DFT results

Task: estimate the r²SCAN0 result for Hf$_{3}$PtSe$_{8}$ (space group P-1, triclinic) (P-1 order) (remark: doubtful: it includes the strain energy of another functional's geometry).
Answer: energy relative to the C2/m order 32.56 meV/atom

Task: estimate the DFT-PBEsol result for CrFe$_{3}$ (space group P6$_{3}$/mmc, hexagonal).
Answer: volume 10 Å³ per atom

Task: estimate the mBEEF result for Zr3SeTe5 (space group P3m1) (remark: doubtful: it includes the strain energy of another functional's geometry).
Answer: formation energy -1.0 eV per atom

Q: What does DFT-r2SCAN give for CsCl-type RhIn (space group Pm-3m) (-0.5% biaxial strain in the (110) plane)?
A: The volume is 16 Å³ per atom.
Experimentally, unstrained RhIn (Pm-3m) has a volume of 16.32 Å³/atom (diffraction).

Q: What does DFT-r2SCAN give for PbH3Br (space group Cmc21) (at 5 GPa)?
A: The mean electron effective mass is 0.29 electron masses.

Q: What does PET-MAD-S 1.6 (machine-learned potential) give for Ti$_{2}$TaC (space group P6$_{3}$/mmc, hexagonal)?
A: The volume is 14 Å³ per atom.

Task: estimate the DFT-r2SCAN result for PbSi4O9 (space group C2).
Answer: volume 11 Å³ per atom

Task: estimate the DFT-r2SCAN result for BaAgNiAl$_{5}$ (space group C2, monoclinic).
Answer: volume 19 Å³ per atom

Q: What does DFT-r2SCAN give for HfZrNi2Au2Al2 (space group P3m1)?
A: The formation energy is -0.6 eV per atom.

Q: What does DFT-HSE06 give for CdPb$_{3}$Se$_{4}$ (space group I-42m, tetragonal)?
A: The formation energy is -0.5 eV per atom.

Task: estimate the MS2 result for C$_{6}$H$_{11}$NO$_{5}$ (space group P1, triclinic) (at 1 GPa).
Answer: calculated band gap 5.3 eV

Task: estimate the HSE06+D3(BJ) result for TaTi$_{2}$S$_{2}$Se$_{4}$ (space group Cm, monoclinic).
Answer: calculated band gap 0.0 eV

Task: estimate the DFT-PBEsol result for BaPbHf$_{2}$O$_{6}$ (space group Pmm2, orthorhombic) (+2.25% shear strain between [001] and [010]).
Answer: mean electron effective mass 0.95 electron masses

Task: estimate the SevenNet-0+D3(BJ) (machine-learned potential) result for Zn2CdTe3 (space group Cmc21) (remark: without LO-TO splitting).
Answer: highest zone-center phonon frequency 172 cm⁻¹

Q: What does DFT-r2SCAN give for SrBi$_{2}$O$_{6}$ (space group P-31m, trigonal) (at 2.5 GPa)?
A: The volume is 16 Å³ per atom.
When SrBi2O6 (P-31m) at ambient pressure is measured, the volume is 15.77 Å³/atom (diffraction).

Q: What does rev-vdW-DF2 give for ZrTe$_{5}$ (space group Cmcm, orthorhombic)?
A: The volume is 33 Å³ per atom.

Q: What does r²SCAN+rVV10 give for W$_{3}$Pb (space group Pm-3n, cubic) (+1.5% biaxial strain in the (111) plane)?
A: The density of states within about 0.2 eV of the Fermi level is 0.567 states/eV per atom, the energy relative to the unstrained cell is 7.197 meV/atom and the mean in-plane stress, positive in tension is 4.331 GPa.

Q: What does DFT-HSE06 give for LaFeNb2O7Cl (space group P4/mmm)?
A: The net magnetic moment is 0.3 μB per atom.

Task: estimate the DFT-r2SCAN result for Cs4RbAuO2S (space group P4/mmm).
Answer: mean electron effective mass 0.90 electron masses

Q: What does DFT-r2SCAN give for SnTe2 (space group Pa-3) (remark: doubtful)?
A: The density of states within about 0.4 eV of the Fermi level is 0.525 states/eV per atom.

Task: estimate the SevenNet-0 (machine-learned potential) result for Ba$_{2}$AuS$_{2}$Br (space group R-3m, rhombohedral) (remark: without LO-TO splitting).
Answer: highest zone-center phonon frequency 355 cm⁻¹

Q: What does DFT-HSE06 give for Mo$_{3}$S$_{4}$ (space group R-3, rhombohedral)?
A: The calculated band gap is 0.0 eV.
In the lab, it shows a band gap of 0 eV (Mo6PbS8 type, a metal, no gap).

Task: estimate the HSE03 result for ordered Cd$_{0.2}$Hg$_{0.2}$Zn$_{0.6}$Se (space group Imm2, orthorhombic) (+3% biaxial strain in the (001) plane, other dimensions held).
Answer: calculated smallest direct gap 1.124 eV

Task: estimate the vdW-DF-cx result for PdNi$_{8}$CuSn$_{2}$ (space group P3m1, trigonal).
Answer: density of states within about 0.4 eV of the Fermi level 1.260 states/eV per atom